Task: estimate the DD-r²SCANH result for CClF$_{3}$ (chlorotrifluoromethane) (space group Cmc2$_{1}$).
Answer: computed minimum direct band gap 12.35 eV

Task: estimate the r2SCAN meta-GGA result for ZnS (zinc sulfide) (space group P3m1) (ε$_{biax}$ = -2.4% in the (11$\bar{2}$0) plane, all other strains zero).
Answer: effective mass of electrons 0.20 m₀
Measurements on unstrained ZnS (phase not stated) find an electron mass of 0.28 m_e (300 K).

Task: estimate the r²SCAN+D3(BJ) result for Hf$_{2}$TiTe$_{6}$ (space group C2/m) (-2% equibiaxial strain in (100)).
Answer: lattice parameter a 18.09 angstrom, cell length b 3.820 angstrom, c-axis length 8.111 angstrom, density 7.272 g/cm³, ⟨d$_{NN}$⟩ 2.816 angstrom and distance from titanium to the closest atom in its first coordination shell 2.782 angstrom

Q: What does PET-OMat-S (machine-learned potential) give for Rb$_{2}$AgBiBr$_{6}$ (space group Fm$\bar{3}$m) (+2% uniaxial deformation along [111])?
A: The average volume per atom is 37 Å3/atom.

Q: What does r2SCAN meta-GGA give for In$_{3}$Al$_{4}$P$_{4}$Sb$_{3}$ (space group R3m)?
A: The heat of formation is -0.3 eV/atom.

Task: estimate the EAM (force field) result for Ti$_{2}$WMoCo$_{8}$ (space group P3m1).
Answer: average volume per atom 13 Å3/atom

Task: estimate the HSE06 hybrid DFT result for Ag$_{3}$Sn (space group P6$_{3}$/mmc).
Answer: N(E) within ~0.2 eV of E$_{F}$ 0.176 states/eV per atom

Task: estimate the r2SCAN meta-GGA result for Ag$_{3}$AsS$_{4}$ (silver thioarsenate) (space group Pmn2$_{1}$) (under an applied pressure of 1 GPa).
Answer: average volume per atom 22 Å3/atom
In the lab, Ag3AsS4 (Pmn21) at ambient pressure shows a volume of 22.33 Å³/atom (diffraction).

Task: estimate the r2SCAN meta-GGA result for Li2SnF6 (space group P321).
Answer: average volume per atom 11 Å3/atom

Q: What does GFN1-xTB (tight binding) give for TiSnPt$_{2}$S$_{8}$ (space group C2/m)?
A: The directionally averaged hole effective mass (harmonic mean) is 0.663 m₀.

Q: What does HSE06 hybrid DFT give for Ru6Ga5P (space group Immm)?
A: The average volume per atom is 13 Å3/atom.

Q: What does DFT-LDA give for YZnAl (space group P6$_{3}$/mmc) (-2.4% equibiaxial strain in (0001))?
A: The computed band gap is 0.0 eV.